Simulation summary

Formula	Space group	System	Functional	Remark	Result	experiment
Si₂.₂₂₂Te₀.₇₇₈N₄	P1, no. 1	random solid solution	DFT-r2SCAN	The cell didn't keep the structure that is given, since its atoms moved up to 2.0 Å from their sites and the atoms of one kind of site moved 0.86 Å together, so its values are those of a distorted form	mean bond length d_av(Si–N) 1.77 Å; mean bond length d_av(Te–N) 2.25 Å	-
PdF₄	Fdd2, no. 43	Cuᵢ	r2SCAN with HSE06 band edges	further charges may be stable	no. of unpaired e⁻ (charge +1) 0.00; no. of unpaired e⁻ (charge 0) 1	-
Sc₂TeO₆	P4₂/mnm, no. 136	C_O, site 4f at 0.29 0.29 0, in the growth that favours it most	r2SCAN with HSE06 band edges	further charges may be stable	energy of formation for net charge -2 with the electron chemical potential at the VBM 12.91 eV	-
LiPN2	I-42d	(001) surface, ending in half a plane of N over LiP, from the bulk band edges	DFT-HSE06	-	VBM depth below vacuum 7.27 eV	-
Eu₂In	Pnma, no. 62	(101) face, Eu termination above In and 2 Eu	DFT-r2SCAN	-	outward shift δz of outer Eu atoms with respect to mid-slab -0.17 Å	-
rutile SnO₂	P4₂/mnm, no. 136	Coᵢ, in the growth that favours it most	r2SCAN with HSE06 band edges	further charges may be stable	energy of formation for net charge +4 with the electron chemical potential at the VBM -4.37 eV; energy of formation for net charge +3 with the electron chemical potential at the VBM -4.56 eV; energy of formation for net charge +2 with the electron chemical potential at the VBM -2.95 eV	-
Tb₅Sb₃	P6₃/mcm, no. 193	(101̄1) face, a half-occupied layer of Tb termination above Sb	r2SCAN+rVV10	-	surface energy per unit area 1.25 J/m²	-
Ag2SnGeS4	Pmn21	Ge vacancy	r2SCAN with HSE06 band edges	-	charge-state transition level (2-/4-) referenced to the VBM 1.56 eV; charge-state transition level (2-/4-) under the CBM 0.63 eV	-
NaLiCO3	P1	(001) surface, ending in Li over Li and O, from the bulk band edges	DFT-HSE06	-	VBM depth below vacuum 6.38 eV	-
InAlN2	I-42d	(110) surface, ending in N over InAl	DFT-r2SCAN	-	occupied surface-state energy relative to the VBM 0.37 eV; half the trace of the surface stress tensor (tensile positive) -0.4 N/m	-
m-ZrO₂	-	Sc_Zr–Al_Zr pair	DFT-r2SCAN	-	minimum computed energy of the pair at 4.56 Å relative to the pair at its shortest separation (total charge -2) 0.03 eV	-
β-Ga2O3	C2/m	Fe on Ga's site next to Zn on Ga's site	DFT-HSE06	-	net magnetic moment of the defect with charge 0 4 μB; net magnetic moment of the defect with charge -1 5 μB	-
CuCrSe₂	R3m, no. 160	(112̄0) face, CuCrSe₂ termination above CuCrSe₂	DFT-r2SCAN	-	energy of the lowest unoccupied surface state below the CBM 0.19 eV; half the trace of the surface stress tensor (tensile positive) 0.3 N/m	-
SrTiO₃	-	migration of the S_O–V_O pair, tetragonal, q = +2	CCSD(T) embedded in RPA+	this method missed its lab check	3D migration barrier 1.07 eV	-
AgCr₂Te₄	Fd3̄m, no. 227	(110) face, a half-occupied layer of Cr termination above Te	r2SCAN+rVV10	-	outward shift δz of outer Cr atoms with respect to mid-slab -0.22 Å	-
Co₂MnO₆	Cmce, no. 64	-	r2SCAN+U+rVV10	-	E_exfol 20.6 meV/Å²; energy cost per atom of exfoliating a layer 47 meV per atom; interlayer binding energy for an energetically more favourable stacking 22.2 meV/Å²; monolayer E_vac − E_VBM 8.66 eV	-
In4AsP3	P-43m	(110) surface, ending in In2AsP over In2P2, from the bulk band edges	DFT-HSE06	-	EA 4.34 eV	-
high-pressure clinoenstatite (MgSiO3)	C2/c	(010) surface, ending in MgO2 over MgSi2O2	DFT-r2SCAN	-	outward shift δz of outer Mg atoms with respect to mid-slab -0.25 Å; outward shift δz of outer O atoms with respect to mid-slab -0.01 Å	-
Hf0.938Mo0.062O2	P21/c	random alloy	DFT-r2SCAN	-	mean atomic volume 11.5 Å3/atom	-
zinc-blende AlAs	-	V_As–O_As pair	DFT-r2SCAN	the host may rearrange around O_As–v_As(-1); O_As–v_As(-2) can rearrange into a lower defect; O_As–v_As can rearrange into a lower defect; at or just beyond a band edge in HSE06	charge-state transition level (1-/2-) referenced to the VBM 2.03 eV	-
Cu₂ZnSi₀.₇₅Ge₀.₂₅Te₄	I4̄2m, no. 121	random solid solution	DFT-HSE06	-	calculated band-gap energy 0.80 eV	-
3R-NbSe₂	-	(0001) face, Se termination above Nb	r2SCAN+rVV10	-	E_vac − E_F 5.61 eV	NbSe2 (P63/mmc): work function 5.9 eV
chalcopyrite CdSnP2	I-42d	interstitial H, in the growth that favours it most	r2SCAN+rVV10 with HSE06 band edges	further charges may be stable	energy of formation for net charge +1 with the electron chemical potential at the VBM 0.63 eV; energy of formation for net charge -1 with the electron chemical potential at the VBM 2.92 eV	-
CaRh₃B₂	P6/mmm, no. 191	neutral V_B, B-rich	DFT-r2SCAN	-	E_f (unrelaxed) 1.32 eV; net moment change 0.0 μB	-